First-principles data

At the MACE-MPA-0 (machine-learned potential) level, the strontium sulfide SrS (space group P6_3/mmc) shows a volume of 27.9 Å³ per atom. When SrS (Fm-3m) is measured, the volume is 27.14 Å³/atom (diffraction).
At the GGA-PBEsol level, TiMn4Ga (space group F-43m) shows a volume of 11.9 Å³ per atom.
According to PET-MAD-S 1.6+D3(BJ) (machine-learned potential), Zn2SiF8 (space group C2/m) has a volume of 10.6 Å³ per atom.
According to r²SCAN, the copper zirconium sulfide Cu2ZrS3 (space group C2/m) has a volume of 18.8 Å³ per atom.
According to r²SCAN, SnPb5SeS5 (space group Pm) has a volume of 27.0 Å³ per atom.
At the GGA-PBEsol level, MgScGaSe4 (space group P222) shows a volume of 26.8 Å³ per atom.
According to r²SCAN, InMg2PN4 (space group Pmn2_1) has a volume of 11.9 Å³ per atom.
According to BEEF-vdW, ordered Zr0.5Ti0.5Ni2Te3 (space group Pm) has a volume of 24.5 Å³ per atom.
According to HSE, the lanthanum iridium rhodium oxide La6IrRhO14 (space group C2/m) (remark: doubtful) has a volume of 14.4 Å³ per atom.
According to GGA-PBEsol, Ca2LaFe3O9 (space group P-3m1) has a volume of 10.6 Å³ per atom.
According to GGA-PBEsol, ordered K0.5Rb0.5CdF3 (space group Fm-3m) has a volume of 17.2 Å³ per atom.
At the MACE-MPA-0 (machine-learned potential) level, Rb2KTaNb2O9 (space group P3m1) shows a volume of 14.0 Å³ per atom.
According to PET-OMat-S (machine-learned potential), V12Cr2FeRu intermetallic (space group I4/mmm) has a volume of 12.9 Å³ per atom.
According to DFT-LDA, the scandium tin telluride ScSnTe (space group P4/nmm) has a volume of 23.5 Å³ per atom.
At the r²SCAN level, Sn5PbSe5S (space group Cm) shows a volume of 27.8 Å³ per atom.
According to rev-vdW-DF2, RhSeI (space group P2_1/m) has a volume of 25.5 Å³ per atom.
According to r²SCAN, Fe3Co2Ga (space group C2/m) has a volume of 11.8 Å³ per atom.
At the r2SCAN+rVV10 level, Sc2Fe2CSn2 (space group C2/m) shows a volume of 17.0 Å³ per atom.
At the PET-MAD-S 1.6 (machine-learned potential) level, TiNb2Mo3 intermetallic (space group Amm2) shows a volume of 16.6 Å³ per atom.
According to PET-OMat-S (machine-learned potential), FePb intermetallic (space group P6/mmm) has a volume of 20.2 Å³ per atom.
According to SevenNet-0 (machine-learned potential), V2KBr2Cl4 (space group C2) has a volume of 29.1 Å³ per atom.
At the r²SCAN level, BaMgAu (space group P-62m) shows a volume of 29.6 Å³ per atom.
According to GGA-PBEsol, Ti2WSiC4 (space group Pm) has a volume of 12.2 Å³ per atom.
At the HSE level, Zn3SSe2 (space group I-4m2) shows a volume of 22.1 Å³ per atom.
According to GGA-PBEsol, ZnSr2NP (space group P2_1/m) has a volume of 21.2 Å³ per atom.
At the r²SCAN level, Cs4CuBr3 (space group Cmmm) shows a volume of 49.4 Å³ per atom.
At the MACE-MPA-0 (machine-learned potential) level, the lanthanum platinum rhodium germanide LaPtRhGe2 (space group P4/nmm) shows a volume of 19.5 Å³ per atom.
According to r2SCAN+rVV10, thortveitite-type Mn2As2O7 (remark: not the ground state) has a volume of 12.5 Å³ per atom. In experiments on it, the volume is 12.57 Å³/atom (295 K, diffraction).
At the HSE level, NaC (space group Immm) shows a volume of 17.7 Å³ per atom. Experiment gives NaC (Immm) a volume of 18.05 Å³/atom (diffraction).
According to r²SCAN, ordered PbS0.2Se0.4Te0.4 (space group Immm) has a volume of 31.1 Å³ per atom.
At the GGA-PBEsol level, Ag3Cu4 (space group Fmmm) shows a volume of 13.7 Å³ per atom.
At the MACE-MPA-0 (machine-learned potential) level, ordered Zn0.5Hg0.5Te0.125S0.125Se0.75 (space group Pm) shows a volume of 27.4 Å³ per atom.